Simulation summary

| Formula | Symmetry | Case | Functional | Volume [Å³/atom] | expt. |
|---|---|---|---|---|---|
| gallium phosphide | P6₃/mmc | - | DFT-LDA | 23.1 | GaP (F-43m): volume = 20.24 Å³/atom (diffraction) |
| Ga4PbSi | R3m | +2% uniaxial strain along [0001] | DFT (PBEsol) | 20.9 | - |
| germanium carbide | P3m1 | - | DFT (PBEsol) | 11.9 | - |
| rutile vanadium dioxide | - | magnetic moments reversed on every other (110) plane | WC | 9.7 | VO2 (P42/mnm): volume = 9.77 Å³/atom (diffraction) |
| copper(I) fluoride | Fm3̄m | - | PET-OMAD-S (machine-learned potential) | 11.1 | - |
| ordered In₀.₅Ga₀.₅As | P3m1 | - | DFT (PBEsol) | 25.4 | - |
| ordered SnS₀.₅Se₀.₅ | R3̄m | at p = 0.5 GPa | DFT (PBE) | 26.6 | - |
| YNi2Ge2 | I4/mmm | - | revTPSS | 15.7 | - |
| B2 YZn | Pm-3m | - | DFT (PBE) | 23.1 | volume = 22.90 Å³/atom (diffraction) |
| MoSeTe | Pmn21 | - | DFT (PBE) | 21.8 | - |
| CoFeNi2 | P4mm | -1% uniaxial strain along [001] | DFT (PBE) | 11.1 | - |
| CoAuCu | P3m1 | - | DFT (PBEsol) | 13.3 | - |
| beta′-AuZn | - | - | r2SCAN meta-GGA | 15.6 | volume = 15.58 Å³/atom (diffraction) |
| HfTi4N5 | I4/m | +1% uniaxial strain along [001] | DFT (PBE) | 10.1 | - |
| TiW₂ | Cmmm | biaxial ε∥ = +1.5%, (001) plane | MACE-MPA-0 (machine-learned potential) | 16.3 | - |
| Ca2InVO6 | P4/mmm | - | r2SCAN meta-GGA | 12.4 | - |